When LiSrBO$_{3}$ (P2$_{1}$/c) (at the r²SCAN equilibrium geometry) is calculated with B3LYP, the computed minimum vertical gap between the valence and conduction bands is 6.90 eV.

We ran r²SCAN+D3 on C14 ScFe2 (P63/mmc) and found that its unit cell dimension a is 4.958 Å and its lattice parameter c is 8.086 Å. In the lab, it shows a = 4.954, c = 8.104 Å (powder, energy-dispersive XRD at zero pressure).

We ran vdW-DF2 on Ga$_{2}$SnGeS$_{6}$ (Fdd2) and found that its computed band gap is 0.8 eV.

When CsInCl$_{3}$ (I4/m) is calculated with HSEsol, the computed band gap is 2.7 eV. As measured, CsInCl3 (I4/m) has an optical gap of 2.9 eV (charge-ordered distorted double perovskite, 300 K, optical absorbance in diamond anvil cell).